orthorhombic PtCu [Pmmn] / DFT (PBEsol) / bulk modulus B0 218 GPa
orthorhombic TaMoWReSe8 [Pmm2] / r²SCAN+D3(BJ) / near-Fermi-level density of states (DOS, window half-width ≈ 0.4 eV) 0.394 states/eV per atom
hexagonal niobium carbide [P-6m2], under uniaxial strain of -1.6% in the [0001] direction / BEEF-vdW / cell volume per atom 11.5 Å³/atom [measured: unstrained NbC (Fm-3m): volume 11.16 Å³/atom (diffraction)]
Cu3Au-type TiPt3, under uniaxial strain of +1% in the [001] direction / DFT (r2SCAN) / Fermi-surface average of vF 2.677 10⁵ m/s / elastic strain energy 0.971 meV atom⁻¹ / uniaxial stress (tension positive) 2.255 GPa
hexagonal Mo4HfSiN2 [P-6m2] / DFT (PBEsol) / lowest optical phonon frequency at Γ (imaginary shown as negative) 38.62 cm⁻¹
tetragonal CaScSb2 [I4/mmm] / DFT (r2SCAN) (remark: without LO-TO splitting) / top zone-centre optical mode 262 cm⁻¹
CuAl2AsSe2 [I-4m2], on the lattice of CuAl2PSe2 / hybrid DFT (HSE06) / computed band gap 1.96 eV
NaFeF3 [Cmcm], -2% uniaxial strain along [010] / DFT (PBEsol) / cell volume per atom 11.4 Å³/atom [measured: unstrained NaFeF3 (Cmcm): volume 11.95 Å³/atom (300 K, diffraction)]
Hg2Cd3Se3Te2 [R3m] / DFT (r2SCAN) / unit-cell parameter a 4.475 Å / unit-cell edge length c 54.68 Å / theoretical density 6.465 g cm⁻³ / average nearest-neighbour interatomic distance 2.717 Å
orthorhombic Ta4Au [Fmmm] / r²SCAN+rVV10 / near-Fermi-level density of states (DOS, window half-width ≈ 0.2 eV) 0.897 states/eV per atom
monoclinic Ag4Hf2Se5S [Pm] / DFT (PBEsol) / E_f -0.66 eV per atom
trigonal InAl5P2As4 [P3m1], (0001) in-plane biaxial strain of -1% / DFT (PBEsol) / threshold energy for strong absorption (10 per micrometer) 2.509 eV / reflectance (589 nm) 33.75 % / real part of the complex refractive index at 589 nm 3.769 / optical constant k at λ = 589 nm 0.114 / real part of the complex refractive index at 193 nm 1.202 / optical constant k at λ = 193 nm 2.652